Simulation summary

Within PET-OMat-S (machine-learned potential), Al3InGa2Te4S4 (Pm, monoclinic) is found to have a volume per atom of 26.2 A^3/atom. Within DFT-LDA, NaFeO2 (R-3m) is found to have a volume per atom of 9.0 A^3/atom. In the lab, NaFeO2 (Pna21) shows a volume of 13.60 Å³/atom (diffraction). Sc4InGaAl2O12 (R3, rhombohedral) was studied in MACE-MPA-0+D3(BJ) (machine-learned potential), where its volume per atom equals 10.7 A^3/atom. Within r²SCAN+SOC, RbLi2Au3 (P-3m1, trigonal) is found to have a volume per atom of 22.7 A^3/atom.